[GGA-PBE] Ca₄Gd₂Mg₃ (space group I4/mmm): shear modulus = 13 GPa, Young's modulus = 34 GPa
[r²SCAN] K₂AgMgF₆ (space group P4/mmm): volume = 14.6 Å³/atom
[r²SCAN] Mg₅Ni₂O₈ (space group Immm), species: O2: energy to give off O2 = 1.66 eV per molecule, mass that the first step gives off as O2 = 3.3 %
[r2SCAN+U] iron(II) oxide (space group P1̄) (remark: the magnetic order is undecided): largest atomic moment = 3.56 μB, size of the spin polarisation at Fermi level = 62 % [observed: FeO (Fm-3m): ordered moment 4.03 μB (for Fe, for the composition Fe₀.₉₉O, at 8 K, by neutron diffraction, on a powder)]
[r²SCAN] EuIr₂Ge₂ (space group I4/mmm): volume = 18.3 Å³/atom
[r²SCAN] Ag3SCl (space group R32): magnetic moment = 0.00 μB/atom
[r2SCAN+D4] SbAsF₆ (space group Pm): calculated least direct gap = 5.81 eV
[r2SCAN+rVV10] calcium hydride bromide (space group P4/nmm), orbitals: Br Ca H: calculated excess of a free layer's least direct gap over its band gap = 0.00 eV, depth of a free layer's highest filled level below the vacuum's = 7.11 eV, step in the vacuum level across a free layer = 0.00 eV, calculated excess of a free layer's band gap over the crystal's = 0.24 eV, net moment of a free layer = 0 μB per nm²
[a test of r2SCAN+U's magnetic order (no splitting calculated)] NiFeReO₆ (space group P4̄2₁m): mean altermagnetic splitting in HSE06 = 0.000 eV
[the RPA on the volume (on PBEsol's orbitals)] lithium hexafluoroplatinate(IV) (space group P4₂/mnm): volume by the RPA = 10.92 Å³ per atom [observed: volume 10.93 Å³/atom (150 K, diffraction)]
[AFQMC on the volume (against r2SCAN)] LiBeSb (space group P63mc): correction by AFQMC to the volume = -1.9 %
[GGA-PBE] NaAu₃Ga₂ (space group P6/mmm): volume = 20.5 Å³/atom
[GGA-PBE] CsMn4As3 (space group P4/mmm): formation energy = -0.23 eV/atom
[r2SCAN+rVV10] Cs₄Cu₃O₄ (space group I4̄): magnetic moment = 0.00 μB/atom
[r²SCAN] Ba₂Cu₂S (space group R3̄m): volume = 28.1 Å³/atom
[GGA-PBEsol] BaCdSi (space group P-6m2): density = 5.35 g/cm³, states at Fermi level = 0.40 per eV per atom
[r²SCAN] Ta₄Re₂GeB (space group P4/mmm): formation energy = 0.11 eV/atom
[r²SCAN] KBaBiCl6 (space group P-31c): electronic permittivity by r2SCAN = 2.94
[r2SCAN+U] AgMnCrO₄ (space group Imma): largest atomic moment = 2.92 μB, magnetisation = 0.88 T, lead of parallel spins over the best other order = 18 meV per magnetic atom
[r2SCAN+rVV10] K₅AlTe₄ (space group Pmmn): magnetic moment = 0.00 μB/atom
[r²SCAN] LiBeH₃ (space group P1̄): density = 0.67 g/cm³, cohesive energy = 2.73 eV/atom
[GGA-PBEsol] CrCoB₂ (space group Amm2): volume = 7.9 Å³/atom
[GGA-PBE] tantalum disulfide (space group P6₃/mmc): magnetic moment = 0.00 μB/atom
[r²SCAN] titanium trihydride (space group Fm3̄m): formation energy = -0.18 eV/atom